First-principles data

W3Si2 (P4/mbm), (001) plane strained biaxially by +2% by PBEsol -> volume 14.4 Å³/atom
GaAl2As3 (P3m1) by HSE06 -> volume 22.9 Å³/atom
CaPbTeO6 (P312) by PBEsol -> formation energy -1.59 eV/atom
Pt7Pd (Fm-3m), at 12 GPa by EAM (force field) -> volume 14.4 Å³/atom
ilmenite-type ZnSnO3 (R-3), +2.25% shear strain between [11-20] and [0001] by TASK -> calculated smallest direct gap 3.104 eV; vs lab value: unstrained ZnSnO3 (R-3): optical gap 3.7 eV (at an unstated temperature, by optical absorption)
Zr2TaTe6 (C2/m) by r2SCAN+D3(BJ) -> formation energy -0.82 eV/atom
Mn2AlB2 MAB phase (Cmmm), -2% uniaxial strain along [001] by PBEsol -> longest distance from Mn to its first shell of neighbours 2.149 Å, mean transverse strain 0.338 %
Lu4Sb2BiAs (R3m), R3m site ordering, fraction of unlike pairs = 30% by r²SCAN -> density 9.420 g/cm³, mean distance to the nearest neighbour 2.973 Å, lattice constant a 4.229 Å, lattice constant c 83.81 Å
PS2 (C2/m) by HSE06+D3 -> calculated band gap 1.35 eV
ZrMo2O8 (P-3m1), at 4.5 GPa by LDA -> mean electron effective mass 0.84 m_e
Sr6CTeCl6 (P4/mmm) by GAM -> bulk modulus 30 GPa
CsRbReO4 (I-4) by r²SCAN (remark: doubtful) -> hole mass (harmonic mean over directions) 7.853 m_e
CdHgBe2S4 (I-42m) by PBEsol -> volume 19.0 Å³/atom
LaZrN2 (R-3m) by PBEsol -> density of states within about 0.2 eV of the Fermi level 0.267 states/eV per atom, mean Fermi velocity 7.410 10⁵ m/s
Na2MgHgF6 (R3), R3 site ordering, fraction of unlike pairs = 77% by rMS-RPBEl (remark: doubtful: it includes the strain energy of another functional's geometry) -> formation energy -2.40 eV/atom
GaCuS2 (R-3m) by MACE-MPA-0+D3(BJ) (machine-learned potential) -> shear modulus (Hill average) 20.96 GPa, Young's modulus (Hill average) 57.90 GPa, elastic constant C11 107.0 GPa, elastic constant C12 43.90 GPa, elastic constant C13 51.46 GPa, elastic constant C33 294.9 GPa
Cs2LiNF6 (Fm-3m) by QSGW -> calculated smallest direct gap 6.388 eV
Al3B2As5 (I-4m2) by rVV10 -> calculated band gap 0.55 eV
TiCr2AlC2 (chromium titanium aluminium carbide) (P63/mmc), ε_[0001] = +2%, uniaxial by HISS -> calculated band gap 0.00 eV
CoPO (P213) by PET-OMAD-S (machine-learned potential) (remark: without LO-TO splitting) -> highest zone-center phonon frequency 672 cm-1
BaPd3Ge (I4mm) by PBEsol -> density of states within about 0.2 eV of the Fermi level 0.331 states/eV per atom
C7H6N2 (P21), at 2 GPa by r2SCAN+D3(BJ) (remark: doubtful) -> hole mass (harmonic mean over directions) 4.685 m_e
Cu2CdGeSe2Te2 (C2), -2.4% biaxial (010) strain at constant perpendicular cell length by GAM -> calculated band gap 0.00 eV
Sc4SeO2 (R-3m) by SevenNet-0 (machine-learned potential) (remark: doubtful: it relaxed to a cell whose proportions differ from the given one's by over 8%) -> formation energy -2.18 eV/atom
InSe (indium(II) selenide) (C2/m), ε_[100] = -1%, uniaxial by HSE06+D3 -> longest distance from Se to its first shell of neighbours 2.672 Å, mean transverse strain 0.973 %
ZnAl5 (Cmmm) by r²SCAN -> density of states within about 0.2 eV of the Fermi level 0.308 states/eV per atom
C10H12P2O4 (P-1) by HISS+SOC (remark: doubtful) -> hole mass (harmonic mean over directions) 1.998 m_e
ZrMnPd6 (P4/mmm) by PET-OMat-S (machine-learned potential) (remark: without LO-TO splitting) -> highest zone-center phonon frequency 193 cm-1
LuNbO4 (lutetium orthoniobate) (I41/a), using the LuBiO4 cell parameters by DSH+SOC -> calculated band gap 6.68 eV
FeCoC (P2/m), 90° magnetic spiral by LDA -> largest spin moment on one atom 0.881 μB, energy relative to the parallel start 23.40 meV per Fe atom
Mn3CdTeO8 (Fdd2) by PBE+U -> formation energy -1.64 eV/atom
LaNiSn2 (Cmcm) by PET-OMat-S (machine-learned potential) -> volume 23.8 Å³/atom